Calculated properties

Formula; Space group; Theory; Result; experimental value
Hf2SbTe2; R-3m; r²SCAN+rVV10; "average Bader volume per Hf atom 15.4 Å^3; average Bader volume per Sb atom 32.0 Å^3; average Bader volume per Te atom 38.9 Å^3"; -
BaAg₂GeTeS₃; P1; r²SCAN+rVV10; "11 component of the elastic stiffness tensor in Voigt notation 49.7 GPa; 12 component of the elastic stiffness tensor in Voigt notation 30.0 GPa; 13 component of the elastic stiffness tensor in Voigt notation 20.1 GPa; 22 component of the elastic stiffness tensor in Voigt notation 57.1 GPa; 23 component of the elastic stiffness tensor in Voigt notation 33.0 GPa; 33 component of the elastic stiffness tensor in Voigt notation 67.6 GPa"; -
D022 ZrAl3; I4/mmm; DFT (r2SCAN); "zz component of the Zr electric-field-gradient tensor in its principal axis system -4.13 ×10²¹ V/m²; EFG asymmetry (Zr) 0.00; Zr NQCC (absolute value) 17.6 MHz; highest NQR transition frequency for Zr 5.27 MHz"; -
Rb₂NaInP₂; Ibam; r²SCAN+rVV10; "distance to the convex hull 0.0 meV/atom; atomisation energy per atom 2.67 eV/atom; D_calc 3.58 g/cm³"; -
NbO2; I41/amd; DFT (r2SCAN); DOS at the Fermi level 0.24 per eV per atom; -
Sr₆HfO₈; Fm-3m; GW (G0W0@r²SCAN); "calculated minimum direct energy gap 5.79 eV; renormalisation factor Z at the valence-band maximum 0.77; quasiparticle renormalization factor Z at the CBM 0.85; calculated band gap including spin-orbit coupling 5.77 eV; calculated Eg^dir (with SOC) 5.77 eV"; -
SrPtAuGa₂; P4/nmm; DFT (r2SCAN); ρλ product along the least favorable axis 25.2 ×10⁻¹⁶ Ω m²; -
Mg₈Au₃Bi₂; Cmmm; DFT (r2SCAN); "Drude plasma energy ħΩ_p 3.27 eV; RMS Fermi velocity 6.60 ×10⁵ m/s; bulk resistivity × electron mean free path 31.4 ×10⁻¹⁶ Ω m²; lowest plasma frequency ωp 2.96 eV; largest principal value of ωp 3.63 eV; figure of merit ρλ along the optimal transport axis 25.6 ×10⁻¹⁶ Ω m²"; -
CdO; I4/m; r²SCAN shifted to the HSE06 gap; "long-wavelength index of refraction 2.02; high-frequency dielectric constant 4.09; n(589 nm) 2.27; optical birefringence (λ → ∞) 0.022; optical birefringence at 589 nm 0.207; direct absorption onset at α = 1 μm⁻¹ 1.63 eV"; CdO (Fm-3m): refractive index 2.55 (at 589 nm), electronic permittivity 5.4
Ca₂SeI₂; R-3m; r²SCAN+rVV10; "m*_DOS (electrons) 2.9 m_0; effective DOS Nc (T = 300 K) 1.3e+20 per cm³; gap to the next-higher conduction band 1.48 eV; hole effective mass mh* 1.0 m_0; density of states effective mass of holes 1.3 m_0; Nv at 300 K 3.7e+19 per cm³"; -
FrPH; P1; hybrid DFT (HSE06); "calculated minimum direct energy gap 2.58 eV; calculated band gap including spin-orbit coupling 2.40 eV; calculated Eg^dir (with SOC) 2.56 eV"; -
Ca₂CeZrN₄; P2/m; DFT (r2SCAN); band gap Eg neglecting spin-orbit coupling (r2SCAN) 1.10 eV; -
ordered Mg₀.₅Hg₀.₅Se; P3m1; r²SCAN+rVV10 shifted to the HSE06 gap; "long-wavelength index of refraction 2.87; high-frequency dielectric constant 8.26; n(589 nm) 3.15; optical birefringence (λ → ∞) 0.345; optical birefringence at 589 nm 0.522; direct absorption onset at α = 1 μm⁻¹ 1.17 eV"; -
CePtH; Cmcm; DFT (r2SCAN); "absolute value of the spin moment μS at the Ce site (SOC included) 0.72 Bohr magnetons; total ms (with SOC) 0.82 μB per formula unit"; -
Hg₃BeTe₄; P-43m; r²SCAN+rVV10; "rate of change of the band gap with pressure 79.5 meV/GPa; calculated hydrostatic deformation potential of the gap (dE_g/dlnV) -3.75 eV; calculated rate of change of the minimum vertical gap with the natural logarithm of volume -3.75 eV; bulk modulus (K) 47.2 GPa"; -
Sn₂SiS₄; P2₁/m; r²SCAN+rVV10; "effective electron mass at 4° to the [101] direction 0.25 m_0; electron effective mass me* along the b direction 0.37 m_0; effective electron mass at 20° to the [10−1] direction 3.9 m_0"; -
Cs₂SrCeSe₄; P2/m; r²SCAN+rVV10; "number of 5p electrons per cesium atom in filled states 6.0; mean energy of the filled cesium 5p states measured from the valence band edge -8.11 eV; number of 5d electrons per cerium atom in filled states 2.1; number of 4f electrons per cerium atom in filled states 1.0; mean energy of the filled cerium 4f states measured from the valence band edge -0.67 eV; number of 4p electrons per selenium atom in filled states 5.0"; -
CaMg6Ni6; Immm; DFT (r2SCAN); "Im ε_inter at ħω = 0.5 eV 67; Im ε_inter at ħω = 0.75 eV 40; Im ε_inter at ħω = 1 eV 30; Im ε_inter at ħω = 1.25 eV 26; Im ε_inter at ħω = 1.5 eV 22; Im ε_inter at ħω = 2 eV 14"; -
Ba₃LaHf₂O₉; P-3m1; DFT (r2SCAN); volume 16.2 Å^3/atom; -
Y₂CuZn₃; Pmm2; DFT (r2SCAN); "Y-4d N(EF) per eV per Y atom 1.26; Cu-3d N(EF) per eV per Cu atom 0.10; Zn-3d N(EF) per eV per Zn atom 0.012"; -
PuNiC₂; Amm2; DFT (r2SCAN); largest magnetic moment from the spin density integrated over an atomic sphere 4.69 Bohr magnetons; -
La₄ON₃; Cmmm; DFT (r2SCAN); "mean net atomic charge of La from Bader analysis 1.74 e; mean net atomic charge of O from Bader analysis -1.46 e; mean net atomic charge of N from Bader analysis -1.84 e"; -
Co₅Ir; P-62m; DFT (r2SCAN); "d ln μ/d ln V of the magnetic moment μ 0.49; bulk modulus (K) 249 GPa"; -
La₂Y₃Ga₄; P2₁/c; DFT (r2SCAN); DOS at the Fermi level 0.68 per eV per atom; -